DFT results

Calculations on Cu₂AgInTiSe₄ in P4̄2m with DFT-PBEsol yield an average electron effective mass of 0.67 mₑ.
Calculations on Zn5SeTe4 in I-4 with HSE06@PBE yield a computed E_gap of 2.16 eV.
With N12, we obtain for AgCuHgGeS₄ in Ama2 (constrained to the AgCuHgGeSe₄ lattice) a computed E_gap of 0.00 eV.
With PET-MAD-S 1.6 (machine-learned potential), we obtain for A15 V₃Au (biaxial ε∥ = -0.75%, (111) plane) a strain energy Es of 0.885 meV atom⁻¹ and a ⟨σ∥⟩ (tension positive) of -1.367 GPa.
With SOGGA, we obtain for GeSiC in Ima2 (at a pressure of 3 GPa) a V/N of 12.8 Å3/atom.
Calculations on Mg₂Ta₂O₇ in C2/m with MACE-MPA-0 (machine-learned potential) yield a Hill-averaged shear modulus GH of 37.18 GPa, a Hill Young's modulus EH of 99.64 GPa, a Poisson's ratio (Voigt–Reuss–Hill average) of 0.340, a polycrystalline longitudinal sound velocity of 5.229 km/s, a vt (polycrystal) of 2.574 km/s and a Debye characteristic temperature from elastic data of 356.5 K.
With DFT-PBEsol, we obtain for H₆MnO₃F₃ in R3m (remark: doubtful) a density of 2.141 g cm⁻³, a lattice constant a of 6.833 Å and a unit-cell edge length c of 9.551 Å. Experimentally, H6MnO3F3 (NiSnCl6(H2O)6 (I6_1) type, R-3) has a density of 2.114 g/cm³ (powder, X-ray density).
Calculations on La₄SnPTe₂ in P2/m with DFT-PBEsol yield a ΔHf of -1.41 eV per atom.
Calculations on Ru₂HfVN₄ in R3m (constrained to the Al₂HfVN₄ lattice) with DFT-PBEsol yield a density of electronic states g(E) within roughly 0.2 eV on either side of the Fermi level of 0.406 states/eV per atom.
With r2SCAN+rVV10, we obtain for Pb5Se4Te in I4/m a ΔHf of -0.64 eV per atom.
Calculations on Fe₃Pt₁₂Al in P4/mmm with optB88-vdW (remark: not the ground state) yield a net spin moment of 0.78 μB/atom.
With TM, we obtain for AlB2-type manganese diboride (remark: not the ground state) a V/N of 7.4 Å3/atom. In experiments on MnB2 (P6/mmm), the volume is 7.93 Å³/atom (diffraction).
Calculations on CdSn₂Se₂Te in Fmmm with PET-OMat-S (machine-learned potential) yield an incompressibility of 44 GPa.
With DFT-PBEsol, we obtain for MgGeIn2Sb2O8 in Cm a ΔHf of -1.52 eV per atom.
Calculations on Pd₂Ga in I4/mcm with DFT-PBEsol yield a V/N of 14.8 Å3/atom. In the lab, Pd2Ga (Pnma) shows a volume of 14.43 Å³/atom (295 K, diffraction).
Calculations on BaP2O4H4 in Ccce (-0.5% uniaxial strain along [001]) with MS-B86bl yield an average electron effective mass of 0.74 mₑ.
With DFT-PBEsol, we obtain for NaHg₂GaO₄ in I4̄2m (remark: doubtful) a unit-cell edge length c of 8.886 Å.
With evGW0@r2SCAN, we obtain for KPH in P1 (+3% uniaxial deformation along [100]) a computed direct band gap of 4.209 eV.
Calculations on HfSn2Se6 in R-3 (+2% biaxial strain in the (0001) plane, other dimensions held) with HSE06+D3 yield a computed direct band gap of 1.158 eV, a strain energy Es of 7.738 meV atom⁻¹ and a ⟨σ∥⟩ (tension positive) of 2.304 GPa.
Calculations on RuIr₂Ge in Fm3̄m with DFT (LDA) yield a ΔHf of 0.39 eV per atom.
Calculations on magnesium acetylide in P4₂/mnm with DD-RSH-CAM yield a computed direct band gap of 4.867 eV and an optical transition energy (median) of 8.913 eV.
Calculations on C13H6Se12 in P-1 with PBEsol+D3(BJ) (remark: doubtful: the gap is so narrow that the bands may be inverted) yield a hole effective mass (harmonic mean over directions) of 0.952 mₑ.
With HSE03, we obtain for a sheet of PbFI (remark: doubtful) a hole effective mass (harmonic mean over directions) of 0.480 mₑ.
With SCAN+rVV10, we obtain for La₂MnIr₃P₄ in P4̄m2 a ΔHf of -1.07 eV per atom.
Calculations on mercury(II) molybdate in I4₁/a with r2SCAN+rVV10 yield a computed E_gap of 2.05 eV.
With DFT-PBEsol, we obtain for Ba3SrAu2O in Cmmm a ΔHf of -1.10 eV per atom.
Calculations on HfB12 in Fm-3m with PET-OMat-S (machine-learned potential) yield a Hill-averaged shear modulus GH of 209.4 GPa, a Hill Young's modulus EH of 487.3 GPa, an elastic constant C11 of 443.9 GPa, an elastic constant C12 of 140.2 GPa, an elastic constant C44 of 259.7 GPa and a Poisson's ratio (Voigt–Reuss–Hill average) of 0.164.
Calculations on ScGa3Al2N6 in C222 with PET-OMAD-S (machine-learned potential) yield an incompressibility of 177 GPa.
Calculations on Ru₅CoNi₂ in I4/mmm with DFT-PBEsol yield a V/N of 12.3 Å3/atom.
Calculations on TiCoCu in I4mm (biaxial ε∥ = +2.4%, (001) plane) with DFT-r2SCAN yield a net spin moment of 0.22 μB/atom.
With r2SCAN+SOC, we obtain for D022 TaPd₃ in I4/mmm a computed E_gap of 0.00 eV.
Calculations on PuZn₂ in Fd3̄m with DFT-HSE06 yield a net spin moment of 1.92 μB/atom.